Task: estimate the r²SCAN result for GaIn5Te8 (I-4) (at 1.5 GPa).
Answer: volume 31.7 Å³ per atom

Task: estimate the r²SCAN result for Pb2InNbO6 (Fm-3m).
Answer: volume 13.8 Å³ per atom

Q: What does SevenNet-0+D3(BJ) (machine-learned potential) give for La2MgO4 (Cmce)?
A: The volume is 13.7 Å³ per atom.

Q: What does SevenNet-l3i5 (machine-learned potential) give for triiron aluminide (Fe3Al) (I4/mmm)?
A: The volume is 12.0 Å³ per atom.

Task: estimate the PET-OMat-S (machine-learned potential) result for YSiGe (P-6m2) (P-6m2 order with 33% unlike pairs).
Answer: volume 20.5 Å³ per atom

Q: What does r2SCAN+D3(BJ)-ATM give for RuAlTi2N4 (P-6m2)?
A: The volume is 9.5 Å³ per atom.

Q: What does r²SCAN give for Hg2Cd2S3Se (Pm) (-2.25% biaxial strain in the (010) plane)?
A: The volume is 26.1 Å³ per atom.

Q: What does DFT-LDA give for MnSe (R-3m)?
A: The volume is 18.1 Å³ per atom.
When MnSe (P63mc) is measured, the volume is 24.70 Å³/atom (diffraction).

Task: estimate the r²SCAN result for LiRb2I3Br6 (C2/m).
Answer: volume 39.7 Å³ per atom

Task: estimate the GGA-PBEsol result for NbZnAgO4 (I-4) (-1.5% biaxial strain in the (001) plane).
Answer: volume 15.9 Å³ per atom

Task: estimate the PET-MAD-S 1.6 (machine-learned potential) result for GaBPAs (R3m) (-1.2% biaxial strain in the (0001) plane).
Answer: volume 16.5 Å³ per atom

Task: estimate the GGA-PBEsol result for Pt8Co2MnFe (P-31m).
Answer: volume 14.0 Å³ per atom

Q: What does PET-OMat-S (machine-learned potential) give for Fe2S3N (Pm)?
A: The volume is 12.1 Å³ per atom.

Task: estimate the MACE-MPA-0+D3(BJ) (machine-learned potential) result for C6H4BrPO2 (P1) (at 2 GPa).
Answer: volume 12.3 Å³ per atom

Q: What does SevenNet-l3i5 (machine-learned potential) give for magnesium zirconium trioxide (MgZrO3) (Amm2)?
A: The volume is 14.8 Å³ per atom.

Q: What does GGA-PBEsol give for Sn2Os3Nb2 (R3m)?
A: The volume is 17.5 Å³ per atom.

Q: What does SevenNet-0 (machine-learned potential) give for TiAl2BaO6 (P4/mmm)?
A: The volume is 10.7 Å³ per atom.

Task: estimate the r²SCAN result for Ca2Si3O8 (C2/m).
Answer: volume 10.4 Å³ per atom

Q: What does PET-MAD-S 1.6 (machine-learned potential) give for W5Al2C3 (R-3m)?
A: The volume is 12.7 Å³ per atom.

Q: What does vdW-DF3-opt2 give for TlPb2F5 (I4/mmm)?
A: The volume is 18.4 Å³ per atom.

Q: What does DFT-LDA give for C10H6Br2AgI4N2 (P-1) (at 3 GPa)?
A: The volume is 14.7 Å³ per atom.

Task: estimate the GGA-PBEsol result for ThTeF2 (Pmmn).
Answer: volume 18.9 Å³ per atom

Task: estimate the GGA-PBEsol result for PdFeLa2Ge4 (Amm2) (no spin).
Answer: volume 19.7 Å³ per atom

Task: estimate the r2SCAN+rVV10 result for Nb3WS7Te (Pm) (-2.4% biaxial strain in the (001) plane).
Answer: volume 19.5 Å³ per atom